Computed values

2H-CuGaO₂ (P6₃/mmc, No. 194) by DFT (PBEsol) => bulk modulus 168 GPa [measured: CuGaO2 (delafossite, R-3m): bulk modulus 202 GPa (powder)]
orthorhombic Ag₂TeO₄ (Fddd, No. 70) by MACE-MPA-0 (machine-learned potential) (remark: doubtful: it relaxed to a cell whose proportions differ from the given one's by over 8%) => bulk modulus 38 GPa
cubic MgCuIn (F4̄3m, No. 216) by r2SCAN meta-GGA => bulk modulus 64 GPa
orthorhombic TaNbNi (Ima2, No. 46) by DFT (PBEsol) => bulk modulus 221 GPa
tetragonal Sc₄Au₆CuAg (I4mm, No. 107) by MACE-MPA-0 (machine-learned potential) => bulk modulus 116 GPa
YMoN3 (Ama2) by PET-OMat-S (machine-learned potential) => bulk modulus 132 GPa
ZrTa2W3 (P4/mmm) by SevenNet-0 (machine-learned potential) => bulk modulus 222 GPa
tetragonal Ti₄MoCu₃ (P4/mmm, No. 123) by r2SCAN meta-GGA => bulk modulus 143 GPa
orthorhombic LiInMn₂Sn₂ (Imma, No. 74) by DFT (PBEsol) => bulk modulus 42 GPa
trigonal In₂GaN₂As (P3m1, No. 156) by DFT (PBEsol) => bulk modulus 99 GPa
orthorhombic Sn₂Ge₃Si₃ (Cmm2, No. 35) by HSE06 hybrid DFT => bulk modulus 71 GPa
tetragonal MgZnRh₂N₂ (P4/mmm, No. 123) by r2SCAN meta-GGA => bulk modulus 171 GPa
Mg4HgO5 (I4/m) by HSE06 hybrid DFT => bulk modulus 156 GPa
OsNi5 (Cmmm) by HSE06 hybrid DFT => bulk modulus 244 GPa
trigonal BaPdBiO₆ (P312, No. 149) by DFT (PBEsol) => bulk modulus 84 GPa
orthorhombic TaRhPt (Imm2, No. 44) by PET-OMAD-S (machine-learned potential) => bulk modulus 254 GPa